DFT results

Calculations on trigonal MgZnO2 in P3m1, trigonal (-1.5% uniaxial deformation along [11-20]) with rigid-ion Morse (force field) yield an energy relative to the unstrained cell of 0.779 meV/atom and a uniaxial stress, positive in tension of -1.430 GPa.
Calculations on GaAlSb2 in P3m1 with GGA-PBE (remark: doubtful: the gap is so narrow that the bands may be inverted) yield a hole mass (harmonic mean over directions) of 0.060 m_e.
Calculations on cubic perovskite GeTiO3 with GW (G0W0 from PBE) (remark: doubtful: the step to a band edge, which was taken from another method's bands, may not hold here) yield a theoretical smallest direct gap of 3.265 eV.
With GGA-PBE, we obtain for Rb4FeSbCl12 in P4/mmm (-2% biaxial strain in the (001) plane) a strain normal to the (001) plane of 2.249 %.
Calculations on hexagonal AlBP2 in P-6m2, hexagonal with r2SCAN+D3(BJ) yield a theoretical band gap of 0.30 eV.
Calculations on tetragonal CaAgCoAs2 in I-4m2, tetragonal (under biaxial strain of -0.5% in the (001) plane) with SevenNet-l3i5 (machine-learned potential) yield a volume of 19.0 Å³ per atom.
Calculations on rhombohedral InSc3O6 in R3, rhombohedral with SevenNet-0 (machine-learned potential) yield a volume of 12.3 Å³ per atom.
With MACE-MPA-0 (machine-learned potential), we obtain for C3Ge2Si in P3m1 an energy of formation of 0.18 eV per atom.
With GGA-PBEsol, we obtain for tetragonal CdMnTe2 in I-42d, tetragonal (remark: not the ground state) a net moment of 1.25 μB per atom.
Calculations on a 2D form of Mo2SeTe3 (uniaxial ε = +1% along the shortest lattice translation) with WC (remark: doubtful) yield an electron affinity of 4.01 eV.
Calculations on cubic KRbInAgCl6 in F-43m, cubic with r2SCANh yield a theoretical smallest direct gap of 2.274 eV.
As measured, unstrained LaHg (Pm-3m) has a volume of 28.25 Å³/atom (diffraction). With GGA-PBEsol, we obtain for CsCl-type LaHg (under biaxial strain of -1.5% in the (001) plane) a volume of 28.1 Å³ per atom.
With PET-OMat-S (machine-learned potential), we obtain for monoclinic Ni2TeCS2 in P2_1, monoclinic a bulk modulus of 76 GPa.
Calculations on orthorhombic ScTaAl2As2 in F222, orthorhombic with r2SCAN meta-GGA yield a density of states within about 0.2 eV of the Fermi level of 0.405 states/eV per atom.
With PET-MAD-S 1.6 (machine-learned potential), we obtain for Zr2CN in Fd-3m an energy relative to the R-3m order of 0.562 meV/atom.
In experiments on unstrained K2SiF6 (Fm-3m), the optical gap is 9.6 eV (powder, 7.3 K, exciton peak in synchrotron VUV luminescence excitation spectrum). With HSE06@PBE, we obtain for cubic K2SiF6 (+0.8% uniaxial deformation along [001]) a theoretical band gap of 9.42 eV.
Calculations on hexagonal Gd2O3 in P-3m1 with CHGNet 0.3.0 (machine-learned potential) yield a lowest optical phonon at the zone centre (negative if imaginary) of 90.90 cm⁻¹.
Calculations on monoclinic Ga5AlSb6 in Cm, monoclinic with DFT-LDA (remark: doubtful: the gap is so narrow that the bands may be crossed or inverted) yield a theoretical band gap of 0.05 eV.
With PET-OMat-S (machine-learned potential), we obtain for tetragonal La2FeAlO6 in P4/mmm, tetragonal a bulk modulus of 128 GPa.
Calculations on monoclinic Pb2Si3C5 in Cm, monoclinic with PET-OMat-S (machine-learned potential) yield a volume of 13.3 Å³ per atom.
As measured, MoO3 (orthorhombic alpha-MoO3, Pnma) has a smallest direct gap of 3.2 eV (nanostructure, diffuse reflectance spectroscopy). With r2SCANh, we obtain for β′-MoO3 a theoretical smallest direct gap of 2.700 eV.
Calculations on hexagonal RhCo in P-6m2, hexagonal (under biaxial strain of +1.5% in the (11-20) plane) with rVV10 yield a net moment of 1.26 μB per atom.
With GGA-PBE, we obtain for tetragonal Fe6CoPt in P4/mmm, tetragonal (uniaxial [110] strain of -3%, laterally clamped) (remark: doubtful) an energy relative to the unstrained cell of 9.655 meV/atom.
Calculations on hexagonal PdNi in P-6m2, hexagonal (under biaxial strain of -0.75% in the (10-10) plane) with SCAN yield a density of states within about 0.2 eV of the Fermi level of 1.101 states/eV per atom, a mean Fermi velocity of 2.823 10⁵ m/s, a spin polarisation near the Fermi level of -76.12 % and a largest spin moment on one atom of 0.988 μB.